DFT results

layered antiperovskite Na4OI2 by DFT-r2SCAN -> volume per atom 24.4 Å³/atom [measured: volume = 24.67 Å³/atom (diffraction)]
YIn3N4 in Cm by DFT-r2SCAN -> volume per atom 16.2 Å³/atom
cubic O1 Sc1 Y3 in Pm-3m, cubic by DFT-r2SCAN -> volume per atom 23.5 Å³/atom
hexagonal K1 O7 Sb1 Zn4 in P6_3mc, hexagonal by DFT-r2SCAN -> volume per atom 12.5 Å³/atom [measured: volume = 12.50 Å³/atom (293 K, diffraction)]
Ga3AlP4 in P-43m by r2SCANh -> volume per atom 20.2 Å³/atom
cubic C1 Pt32 in P-43m, cubic, spin-paired calculation by DFT-r2SCAN -> volume per atom 15.2 Å³/atom
orthorhombic Cu1 Gd2 Se4 Tl1 in Cmcm, orthorhombic by r2SCAN+rVV10 -> volume per atom 25.8 Å³/atom
trigonal Pt1 Te5 in P-3m1, trigonal by r2SCAN+rVV10 -> volume per atom 28.6 Å³/atom
triclinic Cu15 Lu16 O48 V1 in P1, triclinic by r2SCAN+U -> volume per atom 10.9 Å³/atom
Cu18Sc17MoO36 in P-3m1 by r2SCANh -> volume per atom 12.7 Å³/atom
rhombohedral Hf1 N2 Th1 in R-3m, rhombohedral by DFT-r2SCAN -> volume per atom 14.1 Å³/atom
hexagonal Ga1 N1 Ti2 in P6_3/mmc, hexagonal by r2SCAN+rVV10 -> volume per atom 12.8 Å³/atom
hexagonal lead diselenide (PbSe2) in P6_3mc, hexagonal by vdW-DF-cx -> volume per atom 26.1 Å³/atom
Cu2ZnGeTe2Se2 in C2 by r2SCAN+rVV10 -> volume per atom 24.0 Å³/atom
orthorhombic Eu2 N3 Si1 in Cmce, orthorhombic by DFT-r2SCAN -> volume per atom 13.9 Å³/atom [measured: volume = 13.94 Å³/atom (200 K, diffraction)]
monoclinic N6 Zr5 in C2/m, monoclinic by DFT (LDA) -> volume per atom 12.4 Å³/atom
Sr3LaV3O10 in P4/mmm by DFT-r2SCAN -> volume per atom 12.2 Å³/atom
tetragonal Ag2 Al2 La1 in P4/nmm, tetragonal by DFT-r2SCAN -> volume per atom 21.4 Å³/atom
tetragonal barium molybdate(VI) by DFT-HSE06 -> volume per atom 16.9 Å³/atom [measured: volume = 16.67 Å³/atom (298 K, diffraction)]
triclinic Al1 Gd7 Ni8 O16 in P-1, triclinic by DFT-r2SCAN -> volume per atom 15.0 Å³/atom
tetragonal diplatinum silicide by DFT-r2SCAN -> volume per atom 15.4 Å³/atom [measured: volume = 15.49 Å³/atom (diffraction)]
hexagonal Pb3 Zn1 Zr5 in P6_3/mcm, hexagonal by DFT-r2SCAN -> volume per atom 22.0 Å³/atom
cubic perovskite barium plutonate by DFT-r2SCAN -> volume per atom 17.0 Å³/atom [measured: BaPuO3 (Pnma): volume = 16.84 Å³/atom (diffraction)]
cubic Ir1 Nb3 in Pm-3n, cubic by DFT-r2SCAN -> volume per atom 17.1 Å³/atom [measured: volume = 16.92 Å³/atom (diffraction)]